Simulation summary

DFT-PBEsol run on Al1 Ga5 Sn1 [#123], neutral interstitial H (H_{i}), periodic cell with 28 atoms finished: average DOS within approximately ±0.4 eV of the Fermi level = 0.388 states/eV per atom
DFT-PBEsol run on Al4 Ir1 Ni2 Ru1 [#166], neutral vacant Ir site (VIr), periodic cell with 32 atoms finished: average DOS within approximately ±0.4 eV of the Fermi level = 0.411 states/eV per atom
DFT-PBEsol run on Ni2 P3 Zr2 [#2], Al at the Ni position (AlNi) (site 1 of 2), 1 out of 8 finished: average DOS within approximately ±0.4 eV of the Fermi level = 0.403 states/eV per atom
DFT-HSE06 run on diiron silicide [#164], Os at the Fe position (OsFe) (next to 8 Fe), 1 out of 24 finished: average DOS within approximately ±0.4 eV of the Fermi level = 0.391 states/eV per atom, DOS spin polarization near EF = -34.53 %, net μ_spin per cell = 55.43 μB, largest atomic spin magnetic moment = 3.063 μB
DFT-HSE06 run on Sr2CaInN [P4/mmm], La substituting for Sr, 1 in 16 finished: average DOS within approximately ±0.4 eV of the Fermi level = 0.633 states/eV per atom
DFT-r2SCAN run on Au3 Cd5 [#15], Zn at the Cd position (ZnCd) (6-fold site), 1 out of 20 finished: average DOS within approximately ±0.4 eV of the Fermi level = 0.215 states/eV per atom
DFT-PBEsol run on Fe1 Nb14 W1 [#123], neutral antisite Fe on the Nb sublattice (FeNb) (site 1 of 5), periodic cell with 32 atoms finished: average DOS within approximately ±0.4 eV of the Fermi level = 1.076 states/eV per atom
DFT-r2SCAN run on Ni9Hf4Ti5 [P31m] finished: average DOS within approximately ±0.4 eV of the Fermi level = 0.763 states/eV per atom, DOS spin polarization near EF = 18.37 %, largest atomic spin magnetic moment = 0.452 μB, enthalpy of mixing ΔH_mix from the P31m end members NiTi and NiHf = -3.702 meV atom⁻¹
DFT-r2SCAN run on Zr3Pt4Si4 [Immm], neutral B interstitial, 33-atom cell finished: average DOS within approximately ±0.4 eV of the Fermi level = 0.327 states/eV per atom
rev-vdW-DF2 run on Sc4Si3 [I-43d], neutral Si vacancy, 28-atom cell finished: average DOS within approximately ±0.4 eV of the Fermi level = 0.735 states/eV per atom
DFT-HSE06 run on Er1 Pd2 Si2 [#139] finished: average DOS within approximately ±0.4 eV of the Fermi level = 0.387 states/eV per atom, DOS spin polarization near EF = -2.95 %, largest atomic spin magnetic moment = 3.023 μB; vs lab value: ordered moment 8.2 μB (for Er, 166Er Mössbauer hyperfine field)
DFT-r2SCAN run on PtCoO2 [R-3m], Be substituting for Pt, 1 in 7 finished: average DOS within approximately ±0.4 eV of the Fermi level = 0.105 states/eV per atom
DFT-r2SCAN run on Cu8 Sn1 [#139] finished: average DOS within approximately ±0.4 eV of the Fermi level = 0.297 states/eV per atom
LAK run on Ag2 As2 Ca1 Li2 [#166] finished: average DOS within approximately ±0.4 eV of the Fermi level = 0.069 states/eV per atom
DFT-HSE06 run on P3 Pd6 Y2 [#157], neutral antisite P on the Pd sublattice (PPd) (10-fold site), periodic cell with 33 atoms finished: average DOS within approximately ±0.4 eV of the Fermi level = 0.330 states/eV per atom
v2-sregTM run on La3NiAl5 [P-62m], Sn substituting for Al (6-fold site), 20% Sn finished: average DOS within approximately ±0.4 eV of the Fermi level = 0.616 states/eV per atom